compound	space group	system	functional	remark	result	experimental value
Nb₂AgNaO₆	R3	-	an optimally tuned hybrid with spin-orbit coupling	-	computed band-gap energy 4.72 eV	-
AuBr	P42/ncm	-	r2SCAN+D4	-	heat of formation -0.13 eV/atom	formation enthalpy -14 kJ/mol, or -0.07255 eV/atom (powder, 298.15 K, evaluated thermochemical table)
Zr₂LiN₃	Immm	-	DFT-r2SCAN	-	static dielectric constant κ 55.6	-
Be₂MgF₆	C2	-	DFT-r2SCAN	-	mean atomic volume 17.1 Å^3/atom	-
TiTeSe	P3̄m1	-	r2SCAN+rVV10	-	density 5.63 g/cm³; decomposition energy ΔEd (compound minus competing phases) -4 meV atom⁻¹; atomization energy per atom 4.45 eV/atom; electronic density of states at the Fermi level N(EF) 0.31 per eV per atom	TiTeSe (CdI2 type, P-3m1): density 5.79 g/cm³ (X-ray diffraction)
HfRb₂Cl₆	P3̄m1	-	r2SCAN+rVV10	-	mean atomic volume 27.6 Å^3/atom	-
VO₃H	C2	-	DFT-r2SCAN	-	clamped-ion dielectric permittivity ε(∞) 5.49	-
RuMgY₂Cl	P4/nmm	spin polarization neglected	r2SCAN+rVV10	-	computed band-gap energy 0.00 eV	-
InAlSiO4	Pna21	-	DFT-r2SCAN	-	computed EP at the smallest direct gap 1.96 eV	-
AgMgCa	P6̄2m	-	DFT-r2SCAN	-	density 3.84 g/cm³; decomposition energy ΔEd (compound minus competing phases) 9 meV atom⁻¹; atomization energy per atom 2.48 eV/atom; electronic density of states at the Fermi level N(EF) 0.52 per eV per atom	-
tetragonal ZrOS	P4/nmm	-	DFT-r2SCAN	-	density 5.60 g/cm³; decomposition energy ΔEd (compound minus competing phases) 29 meV atom⁻¹; atomization energy per atom 6.58 eV/atom	ZrOS (phase not stated): density 4.87 g/cm³
Al₃Rh₄Mg	Im3̄m	-	DFT-PBEsol	-	mean atomic volume 13.4 Å^3/atom	-
BiHo₃O₃	C2/m	-	DFT-r2SCAN	-	bulk modulus K 109 GPa	-
Bi₂Pt₂Ba	P4/nmm	-	r2SCAN+rVV10, from the Fermi surface	-	mean plasma energy ħω_p 3.95 eV	-
elpasolite ScNaK₂F₆	Fm3̄m	-	r2SCAN+rVV10	-	wavenumber of the lowest optical phonon at the Γ point -68 cm-1; top of the phonon spectrum at Γ with the LO–TO correction applied 595 cm-1	-
TiPtSb	F-43m	-	DFT-r2SCAN	-	mean atomic volume 20.2 Å^3/atom	-
TeCl2	Pnn2	-	r2SCAN+D4	-	heat of formation -0.46 eV/atom	-
1H-AlCaSi	P6̄m2	-	anisotropic Eliashberg theory in r2SCAN	-	Tc (anisotropic Eliashberg, r2SCAN) 5.7 K	superconducting temperature 6.5 K (by susceptibility, resistivity and heat capacity, on a single crystal)
Cu₂Hf	I4/mmm	-	DFT-r2SCAN	-	heat of formation -0.12 eV/atom	-
InF₃	Imma	-	DFT-r2SCAN	without LO-TO splitting	highest optical phonon frequency at Γ 618 cm-1	-
HfNI	R3̄m	-	a calculation of effective masses (r2SCAN on HSE06+D3's structure, without spin-orbit coupling)	-	effective hole mass mh* along the direction of smallest mass 0.59 m_e; largest principal effective mass of holes 1.97 m_e; energy separation to the next band at the valence band maximum 0.00 eV; smallest splitting between the lowest and next conduction bands near the conduction band minimum 1.31 eV; minimum energy spacing between the highest and second-highest valence bands near the band edge 0.00 eV	-
HgCaNa	Pnma	-	DFT-PBEsol	-	net magnetic moment μ 0.00 μB per atom	-
AgY₂LiS₄	C2/m	-	DFT-r2SCAN	-	computed Eg^dir 2.17 eV	-
zinc-blende InSb	F-43m	-	r2SCAN+rVV10	-	heat of formation -0.20 eV/atom	formation enthalpy -30.5 kJ/mol
Sr3Pt	Cmcm	-	DFT-r2SCAN	-	mean atomic volume 38.3 Å^3/atom	-
HfSeS	P21/m	-	DFT-r2SCAN	-	density 6.33 g/cm³; decomposition energy ΔEd (compound minus competing phases) 0 meV atom⁻¹; atomization energy per atom 5.63 eV/atom	-
NbCd₂AgF₆	R3̄	spin polarization neglected	vdW-DF3-opt2	-	density 5.76 g/cm³; electronic density of states at the Fermi level N(EF) 0.09 per eV per atom	-
HfNa₂F₆	P321	-	DFT-r2SCAN	-	mean atomic volume 14.6 Å^3/atom	-
Ga₂RaGe₂	I4/mmm	-	r2SCAN+rVV10	-	computed band-gap energy 0.00 eV	-
InNa₇S₃	I4/mmm	-	r2SCAN+rVV10	-	plasma energy (minimum over polarisation directions) 0.00 eV; total solar absorptance of a smooth, flat surface 57 %; LSPR quality factor −ε′/ε″ (λ = 633 nm) 0.00; R(633 nm) 45 %; visible light transmission (VLT) at 10 nm film thickness 90 %; reflectance contrast between polarisations at 633 nm 39 points	-
TiCu₂Tl₂S₄	P4₂/mcm	-	DFT-r2SCAN	-	mean atomic volume 22.2 Å^3/atom	-
BiRuZr	F4̄3m	-	DFT-r2SCAN	-	density 10.05 g/cm³; decomposition energy ΔEd (compound minus competing phases) 123 meV atom⁻¹; atomization energy per atom 5.11 eV/atom; electronic density of states at the Fermi level N(EF) 1.28 per eV per atom	-